- La2ZnSi in No. 38: HSE12 computed Eg 0.0 eV
- ordered Mg0.25Zn0.75Te in No. 215, (110)-plane biaxial strain: +1.5%: evGW0@r²SCAN computed Eg 2.5 eV [measured: unstrained Mg0.25Zn0.75Te (alloy, F-43m): band gap = 2.4 eV (UV-vis-NIR transmittance)]
- CdSiAs2 in I-42d, on the lattice of ZnSiAs2: HSE06 computed Eg 1.9 eV [measured: unstrained CdSiAs2 (I-42d): band gap = 1.6 eV]
- TaTe2H in No. 160: LDA (VWN) computed Eg 1.1 eV